{"formula": "Nb₂NiSi₂", "sg": "Immm", "xc": "PET-OMat-S (machine-learned potential)", "G_VRH [GPa]": 109.1, "Hill-averaged Young's modulus [GPa]": 274.7, "Poisson's ratio ν_H in the Hill approximation": 0.259}
{"formula": "aluminum niobate(001) surface", "sg": "P2/c", "case": "9.7 Å film", "xc": "r2SCAN", "electron affinity [eV]": 3.9}
{"formula": "Rb₂NbO₃F(100) surface", "sg": "I4mm", "case": "4.0 Å film", "xc": "LDA", "ionization energy [eV]": 4.5}
{"formula": "L12 FePt3", "sg": "Pm-3m", "xc": "PBEsol", "magnetization M [Bohr magnetons per atom]": 1.1, "lab value": "Fe0.25Pt0.75 (alloy, Fm-3m): saturation moment per atom = 0.94 μB (4.2 K, magnetization)"}
{"formula": "La2ZrRh4Sb3", "sg": "P-4m2", "xc": "PBEsol", "remark": "doubtful: it relaxed to a cell whose proportions differ from the given one's by over 8%", "near-Fermi-level density of states (DOS, window half-width ≈ 0.4 eV) [states/eV per atom]": 0.723}
{"formula": "Na₃CrSiCO₇", "sg": "P2₁/m", "xc": "PET-OMat-S+D3(BJ) (machine-learned potential)", "bulk modulus B_0 [GPa]": 79}
{"formula": "LiNbO3-type zinc metatitanate", "sg": "R3c", "xc": "PBE0", "computed max. energy gap near E_F [eV]": 5.232, "computed HOMO-LUMO energy gap ΔE_HL [eV]": 5.232, "lab value": "ZnTiO3 (R-3): band gap = 3.06 eV"}
{"formula": "Au₄In₃Sn₂Sb", "sg": "P3m1", "case": "neutral missing In atom (site 1 of 3), 30-atom cell, from the pure elements", "xc": "r2SCAN", "formation energy [eV]": 0.7}
{"formula": "Pd₂Rh₂Ni", "sg": "Cm", "xc": "optPBE-vdW", "near-Fermi-level density of states (DOS, window half-width ≈ 0.4 eV) [states/eV per atom]": 1.739, "spin polarization near the Fermi level [%]": -7.86, "largest local magnetic moment (spin contribution) [Bohr magnetons]": 0.548}
{"formula": "Zn8S3O2SeTe2", "sg": "Pmm2", "xc": "LAK", "remark": "doubtful: it includes the strain energy of another functional's geometry", "enthalpy of formation [eV atom⁻¹]": -0.9}
{"formula": "Y3Zn2Si4", "sg": "C2/m", "xc": "HSE06", "computed VBM–CBM gap [eV]": 0.0}
{"formula": "Ba₅Ge₂Bi", "sg": "I4/mcm", "case": "neutral Ge self-interstitial, 32-atom cell, from the pure elements", "xc": "r2SCAN", "formation energy [eV]": 0.1}